DFT results

Task: estimate the TPSS result for tetragonal Ba1 O6 Ti3 (space group P4/mmm).
Answer: net magnetic moment μ 0.18 μB/atom

Q: What does r²SCAN give for monoclinic Ni4 Pt3 (space group C2/m) (spins antiparallel between neighbouring (010) planes)?
A: The net magnetic moment μ is 0.00 μB/atom.

Task: estimate the PBEsol result for cubic Mn1 N2 O6 (space group Pa-3) (ε_[111] = +2%, uniaxial).
Answer: net magnetic moment μ 0.56 μB/atom

Q: What does r²SCAN give for cubic Ag1 Co1 (space group Pm-3m)?
A: The net magnetic moment μ is 0.97 μB/atom.

Q: What does PBEsol give for Fe3Al (space group Fm-3m) (at 10 GPa)?
A: The net magnetic moment μ is 1.34 μB/atom.
Experimentally, Fe3Al (Fm-3m) at ambient pressure has a saturation moment per atom of 1.3 μB.

Task: estimate the r²SCAN result for hexagonal Co1 Si2 (space group P6/mmm) (remark: doubtful).
Answer: net magnetic moment μ 0.56 μB/atom

Task: estimate the PBE result for HoB2 (space group P6/mmm) (+1% biaxial strain in the (0001) plane).
Answer: net magnetic moment μ 1.26 μB/atom
As measured, unstrained HoB2 (P6/mmm) has a saturation moment per atom of 3.003 μB (single crystal, 2 K, SQUID magnetization at 5 T along the easy axis).

Task: estimate the r²SCAN result for rhombohedral Co1 Fe1 (space group R-3m).
Answer: net magnetic moment μ 2.23 μB/atom
Experiment gives Co1 Fe1 (Pm-3m) a saturation moment per atom of 2.42 μB (ordered alloy).

Q: What does PBEsol give for cubic Al3 Cr1 (space group Pm-3m) (lattice fixed to that of CrIr3)?
A: The net magnetic moment μ is 0.59 μB/atom.

Task: estimate the PBE result for hexagonal Ca2 Li3 Ni1 (space group P63/mmc).
Answer: net magnetic moment μ 0.00 μB/atom

Q: What does PBE give for tetragonal Cr1 F2 (space group P42/mnm) (remark: not the ground state)?
A: The net magnetic moment μ is 0.00 μB/atom.

Task: estimate the revPBE result for orthorhombic Cd1 Mn1 O2 (space group Pmmm).
Answer: net magnetic moment μ 0.00 μB/atom